Simulation summary

When lutetium on the lanthanum site in lanthanum gold arsenide (LaAu3As2) (space group #2) (1 in every 4 substituted) is calculated with PET-OMat-S (machine-learned potential), the substitution energy is 1.14 eV.
When vanadium on the niobium site in niobium silicide (NbSi) (space group #198) (1 in every 16 substituted) is calculated with r2SCAN+SOC (remark: doubtful: it includes the strain energy of another functional's geometry), the substitution energy is 0.32 eV.
We ran r2SCAN+D3(BJ) on Mn substituting for Ge in GeS2 (space group P42/nmc) (1 in 8) (remark: doubtful) and found that its extinction coefficient at 589 nm is 0.173 and its extinction coefficient at 193 nm is 1.930.
We ran revTPSS on LaPd4Hg (space group F-43m) and found that its volume is 18.3 Å³ per atom.
When the neutral chlorine self-interstitial in Tl2MnGeCl6 (space group #148) (30 atoms per supercell) is calculated with DFT (LDA) (remark: not the ground state), the net spin moment of the cell is 14 μB and the largest spin moment on one atom is 4.665 μB.
When a thin (110)-oriented layer of intermetallic MgSc2Ir (roughly 9 angstroms thick, using the ordered phase's crystallographic axes, outermost iridium atoms replaced by cobalt) is calculated with DFT-HSE06, the density of states within about 0.2 eV of the Fermi level is 0.643 states/eV per atom.
We ran DFT-r2SCAN on Ag2HgI4 (space group P-42m) and found that its calculated widest gap near the Fermi level is 1.437 eV and its calculated gap between filled and empty levels is 1.437 eV. Experimentally, Ag2HgI4 (I-4) has a band gap of 2.45 eV (nanostructure, diffuse reflectance).
We ran DFT-HSE06 on the intermetallic RhCo4Al5 (101) surface (space group #123) (d_slab = 11.2 Å) and found that its net moment is 0.39 μB per atom.
We ran MS-PBEl on neutral interstitial hydrogen in intermetallic In6Ga (space group #12) (28 atoms per supercell) and found that its density of states within about 0.4 eV of the Fermi level is 0.417 states/eV per atom.
When the HfGeN2O (010) surface (space group #9) (d_slab = 6.2 Å) is calculated with DFT (LDA) (remark: doubtful: the cells may differ in a second way, such as a distortion that only some of them made, so their differences needn't come from the stated change), the ionization potential is 5.76 eV.
We ran DFT-HSE06 on the (010) surface of calcium rhodium boride (CaRh2B2) (space group #70) (d_slab = 4.6 Å) and found that its density of states within about 0.2 eV of the Fermi level is 0.320 states/eV per atom.
We ran DFT-r2SCAN on germanium on the antimony site (site 4 of 6) in a sheet of Sb2SSeTe (1 in every 18 substituted) (remark: doubtful: the cells may differ in a second way, such as a distortion that only some of them made, so their differences needn't come from the stated change) and found that its work function is 5.66 eV.
When the intermetallic Ni2CuAl2 (11-20) surface (space group #160) (d_slab = 9.3 Å) is calculated with DFT-r2SCAN, the work function is 4.42 eV.
We ran DFT-r2SCAN on the ordered In0.5Al0.5Sb (11-20) surface (space group #160) (d_slab = 6.7 Å) and found that its mean distance to the nearest neighbour is 2.709 Å, its distance between the film's outermost nuclei is 5.193 Å and its shortest distance between two atoms is 2.657 Å.
We ran DFT-r2SCAN on Al4InGaP4As2 (space group #8) and found that its energy of formation is -0.61 eV per atom.
We ran DFT-PBEsol on a neutral aluminum vacancy defect (site 2 of 2) in ordered Sc0.2In0.4Al0.4N (space group #8) (30 atoms per supercell) and found that its calculated widest gap near the Fermi level is 2.020 eV and its calculated gap between filled and empty levels is 0.000 eV.